Crystal	Space group	measured	Method	Calculated smallest direct gap [eV]
zinc-blende BP	F-43m	BP (F-43m): smallest direct gap 4.25 eV (film, photo- and electroreflectance)	GW (G0W0@PBEsol)	4.289